DFT results

Task: estimate the r2SCAN-L result for ordered Ga₁.₅Al₁.₅N₂P (P3m1).
Answer: volume 13.6 Å³/atom

As measured, SrO (Fm-3m) has a formation enthalpy of -592 kJ/mol (298 K, Kubaschewski thermochemical tables).
Task: estimate the optB88-vdW result for rock-salt SrO.
Answer: formation energy -3.25 eV/atom